r²SCAN+rVV10 predicts that Ag16PtSn7Te16Se8 [Pm, no. 6] has a computed band gap of 0.00 eV.
Measurements on MgSe (zinc blende, F-43m) find a band gap of 4.05 eV (300 K). HSE06 predicts that rocksalt MgSe has a computed band gap of 2.68 eV.
r2SCAN gives SmGaSb2 [C222_1, no. 20] (remark: 4f levels left out) a computed band gap of 0.00 eV.
HSE06 predicts that tetragonal Sr8Fe8O23 has a computed band gap of 0.00 eV.
HSE06 predicts that K2HoWO4(PO4) [Ibca, no. 73] (remark: 4f levels left out) has a computed band gap of 6.20 eV.
When GaO(OH) (α, orthorhombic, Pnma) is measured, the optical gap is 5.27 eV (direct allowed, sol-gel film on quartz annealed at 300 C, UV-VIS absorption). HSE06 predicts that α-GaO(OH) [Pnma, no. 62] has a computed band gap of 5.46 eV.
r2SCAN gives TiMn6Ge6 [P6/mmm, no. 191] a computed band gap of 0.00 eV.
r²SCAN+rVV10 predicts that SrSn3Se4 [R3m] has a computed band gap of 0.24 eV.
Measurements on Cu2CdGeS4 (Pmn21) find a band gap of 2.05 eV (orthorhombic). DD-r²SCANH with spin-orbit coupling gives wurtzite-stannite Cu2CdGeS4 [Pmn21] a computed band gap of 1.67 eV.
r²SCAN+rVV10 gives Hf2ZrN4 [Cmcm, no. 63] a computed band gap of 0.21 eV.
HSE06 predicts that ScSb3Te6 [R-3m] has a computed band gap of 0.98 eV.
HSE06 gives Ba8Sr2PdAu3O16 [P-4m2, no. 115] a computed band gap of 1.39 eV.
r²SCANh predicts that Ag16BiGa7B8S32 [I-4] has a computed band gap of 2.12 eV.
HSE06 predicts that Mg2V2O7 [C2/m] has a computed band gap of 4.16 eV.
DD-r²SCANH with spin-orbit coupling predicts that CuCdGaS3 [C222_1, no. 20] has a computed band gap of 1.99 eV.
HSE06 predicts that laihunite (Fe3Si2O8) has a computed band gap of 1.91 eV.
DD-r²SCANH with spin-orbit coupling predicts that Mg3TeO6 [R-3, no. 148] has a computed band gap of 7.02 eV.
As measured, BiOI (P4/nmm) has a band gap of 1.8 eV (PbFCl type, approximate). HSE06+D3 gives tetragonal BiOI [P4/nmm] a computed band gap of 2.43 eV.
In the lab, InBO3 (R-3c) shows a band gap of 5.4 eV (powder). HSE06 predicts that calcite-type InBO3 has a computed band gap of 4.71 eV.
HSE06 predicts that Sr2CuTeO6 [I4/m, no. 87] has a computed band gap of 3.53 eV.
r2SCAN predicts that Sr24ZnIr7O48 [P-1, no. 2] has a computed band gap of 0.00 eV.
an optimally tuned hybrid with spin-orbit coupling gives Hg3BeS4 [I-42m, no. 121] a computed band gap of 1.65 eV.
HSE06 predicts that LiCa2FeN2 [P4_2/mnm, no. 136] has a computed band gap of 1.75 eV.
PBEsol predicts that Tb2Ir2Hg [C2/c, no. 15] (remark: 4f levels left out) has a computed band gap of 0.00 eV.